ordered ScZnIn0.5Ga0.5O4 (Cm) by DFT (r2SCAN) -> volume 12.1 Å^3/atom
α′-Ag3In (Pm-3m) by DFT-PBEsol -> volume 17.7 Å^3/atom; vs measured: volume 17.79 Å³/atom (diffraction)
RuAl2N3 (Pmmn) by DFT-PBEsol -> volume 8.8 Å^3/atom
ordered Cd0.2Hg0.2Zn0.6S (R3m) by PET-OMat-S (machine-learned potential) -> volume 22.6 Å^3/atom